CaFeOS (Cmc2_1), at 4 GPa
functional: PBE
net magnetization: 0.00 Bohr magnetons per atom

HfSSe (P3m1)
functional: PET-OMat-S+D3(BJ) (machine-learned potential)
cell volume per atom: 22.9 Å3/atom

BaSe3V (P6_3/mmc), spins ferromagnetic
functional: LDA
cell volume per atom: 23.1 Å3/atom
experiment: BaSe3V (P63/mmc): volume = 24.87 Å³/atom (diffraction)

GaGeInO4 (R3m)
functional: r2SCAN
m_e*: 0.29 mₑ